| Compound | Space group | Case | Method | Remark | Result | lab value |
|---|---|---|---|---|---|---|
| MgMnSeTe | Pm | - | DFT-PBEsol | - | lattice constant a 6.870 Å; b lattice parameter 3.947 Å; unit-cell edge length c 6.875 Å; volumetric mass density 5.406 g/cm³; average nearest-neighbour interatomic distance 2.738 Å; interaxial angle β in the conventional cell 109.6 ° | - |
| CN5Ta2Zr4 | P3m1 | - | DFT-r2SCAN | - | cell volume per atom 12.1 Å³/atom | - |
| Mn2Ni15Sm2 | R-3m | - | DFT-PBE | - | lattice constant a 8.341 Å; unit-cell edge length c 12.22 Å | - |
| GeO4Ti | R-3m | - | DFT-r2SCAN | - | cell volume per atom 22.6 Å³/atom | - |
| AuCuSn2 | P-3m1 | +1.5% uniaxial deformation along [0001] | DFT (LDA) | - | electronic density of states near the Fermi level (within about 0.2 eV) 0.317 states/eV per atom; average electron speed at the Fermi level 11.39 10⁵ m/s; uniaxial stress σ (positive in tension) 2.134 GPa | - |
| Sr3LaCr2O8 | Amm2 | - | DFT-r2SCAN | - | net spin moment 0.05 μB/atom | - |
| C3Ge2 | R3m | same cell size and shape as Si2C3 | DFT-r2SCAN | - | electronic density of states near the Fermi level (within about 0.2 eV) 0.140 states/eV per atom | - |
| Bi3SbTe6 | R3m | biaxial ε∥ = -1%, (0001) plane | rev-vdW-DF2 | - | energy relative to the unstrained structure 1.461 meV/atom; mean biaxial stress (tension positive) -0.632 GPa | - |
| ordered Sr0.5Ba0.5TiO3 | P4/mmm | - | DFT-HSE06 | - | computed Eg^dir 3.318 eV | Sr0.5Ba0.5TiO3 (alloy, Pm-3m): smallest direct gap = 3.96 eV (film, optical transmittance) |
| metacinnabar (mercuric sulfide) | - | - | LAK | - | isotropic shear modulus μ (Hill approximation) 15.05 GPa; E_Hill 41.24 GPa; elastic stiffness c11 63.18 GPa; elastic stiffness c12 47.63 GPa; elastic stiffness c44 23.37 GPa; VRH Poisson's ratio 0.370 | C11 = 81.3 GPa (cubic), C12 = 62.2 GPa (cubic), C44 = 26.4 GPa (cubic) |
| BaCaZr2O6 | I-42m | on the lattice of BaSrZr2O6 | DFT-r2SCAN | - | computed Eg^dir 4.163 eV | - |
| AlAs2Ga2N | P3m1 | - | DFT-PBE | - | cell volume per atom 19.0 Å³/atom | - |
| ordered NaLiS0.5Se0.5 | R3m | - | DFT-PBEsol | without LO-TO splitting | ω_max(Γ) 303 cm-1 | - |
| VMoO5 | P4/n | +1.2% shear strain between [001] and [110] | DFT-PBEsol | doubtful: the cells may differ in a second way, such as a distortion that only some of them made, so their differences needn't come from the stated change | electronic density of states near the Fermi level (within about 0.4 eV) 0.251 states/eV per atom; electron spin polarization in an energy window around EF 22.94 %; maximum local spin moment 0.537 μ_B | unstrained VMoO5 (P4/n): ordered moment = 0.41 μB (for V, 2 K, neutron powder diffraction) |
| CuS2Sc | P3m1 | pressurized to 6 GPa | PET-MAD-S 1.6 (machine-learned potential) | - | cell volume per atom 17.1 Å³/atom | CuS2Sc (P3m1) at ambient pressure: volume = 18.40 Å³/atom (diffraction) |
| CoCuSbP | P3m1 | - | DFT-PBE | - | cell volume per atom 16.0 Å³/atom | - |
| SiGe5N8 | Pm | - | DFT (LDA) | - | hole effective mass (harmonic mean over directions) 1.494 m₀ | - |
| RuCo2Si6 | Immm | at 7.5 GPa | DFT-PBEsol | - | distance from Ru to its farthest first-shell neighbor 2.406 Å; (V − V0)/V0 -3.575 % | - |
| hexagonal close-packed palladium | - | - | DFT (LDA) | - | cell volume per atom 14.2 Å³/atom | Pd (Fm-3m): volume = 14.75 Å³/atom (diffraction) |
| ordered Hf0.5Zr0.5O2 | Cmmm | - | DFT-PBE | doubtful: it includes the strain energy of another functional's geometry | total energy with respect to the P21 structure 32.80 meV/atom | - |
| Sc3NiSi3 | C2/m | - | DFT-PBE | - | maximum local spin moment 0.000 μ_B | - |
| Cr4FeMnO8 | Imm2 | - | PBE+U | - | lattice constant a 6.091 Å; b lattice parameter 6.106 Å; unit-cell edge length c 8.442 Å | - |
| Na4FeO3 | Cc | +2% uniaxial strain along [001] | revTPSS | - | net spin moment 0.50 μB/atom | - |
| ordered InGa0.5Al0.5S3 | Cm | - | DFT-PBE | doubtful: it includes the strain energy of another functional's geometry | formation energy -0.60 eV atom⁻¹ | - |
| ordered Si0.5Ge0.5 | P3m1 | biaxial ε∥ = +0.8%, (0001) plane | Tersoff (force field) | without LO-TO splitting | ω_max(Γ) 499 cm-1 | Si0.5Ge0.5 (diamond-type random alloy, Fd-3m): highest zone-centre phonon = 490 cm⁻¹ (film, 300 K, Raman scattering) |
| MoN2V | P-3m1 | biaxial ε∥ = -2.4%, (0001) plane | revTPSS | - | computed band gap 0.00 eV | - |
| ordered Cd0.5Zn0.5O | P-4m2 | biaxial ε∥ = -0.5%, (100) plane | DFT-r2SCAN | - | cell volume per atom 13.8 Å³/atom | - |
| GaAl2As3 | I-4m2 | +2% uniaxial strain along [001] | DFT-PBEsol | - | cell volume per atom 23.0 Å³/atom | - |
| ordered Ge0.25Si0.75O2 | P2/m | -1.2% uniaxial deformation along [100] | PBE0 | - | computed band gap 6.23 eV | - |
| Pt2Ru3 | P-3m1 | - | DFT-r2SCAN | - | electronic density of states near the Fermi level (within about 0.2 eV) 1.323 states/eV per atom | - |
| GeNiSi | P6_3/mmc | - | DFT-PBE | - | electronic density of states near the Fermi level (within about 0.2 eV) 0.504 states/eV per atom | - |
| weberite-type Ag2AlF7Ni | - | - | DFT-r2SCAN | - | maximum local spin moment 1.770 μ_B | - |